First-principles data

| crystal | space group | method | remark | formation enthalpy [eV atom⁻¹] | lab value |
|---|---|---|---|---|---|
| Mg6ZnO7 | Immm | r²SCAN | - | -2.83 | - |
| orthorhombic Ga3NiLa4 | Pmm2 | r²SCAN | - | -0.56 | - |
| monoclinic InSc3Sr2O8 | Cm | r²SCAN | - | -3.26 | - |
| Au3Sn | Pmmn | r²SCAN | - | -0.01 | - |
| tetragonal Ga5InSc4La2 | I4/mmm | vdW-DF-cx | doubtful: it includes the strain energy of another functional's geometry | -0.59 | - |
| tetragonal Zn2BC2 | I4/mmm | RPA@r²SCAN | doubtful: it includes the strain energy of another functional's geometry | 0.63 | - |
| orthorhombic Al3TaTi2 | Cmmm | PET-OMAD-S (machine-learned potential) | - | -0.36 | - |
| LaPd2Si | R-3m | PBEsol | - | -0.85 | - |
| monoclinic VLiS3 | Cm | optB88-vdW | - | -1.13 | - |
| Zr2WAu | Fm-3m | r²SCAN | - | -0.15 | - |
| tetragonal yttrium tantalate (YTaO4) | I-4m2 | HSE06 | - | -3.33 | YTaO4 (M' monoclinic, P2/c): formation enthalpy = -2067 kJ/mol (powder, 298 K, oxide melt solution calorimetry with literature oxide enthalpies) |
| trigonal SrSbBiO6 | P312 | SevenNet-0 (machine-learned potential) | - | -1.67 | - |
| cubic PtCo2Nb | Fm-3m | PBEsol | - | -0.17 | - |
| trigonal AlIn2NSb2 | P3m1 | LDA | - | 0.02 | - |
| orthorhombic mercuric fluoride (HgF2) | Pnma | LDA | doubtful: it includes the strain energy of another functional's geometry | -1.61 | HgF2 (Fm-3m): formation enthalpy = -1.4599 eV/atom (298 K) |
| tetragonal CaSrF4 | I41/amd | PET-MAD-S 1.6 (machine-learned potential) | - | -4.26 | - |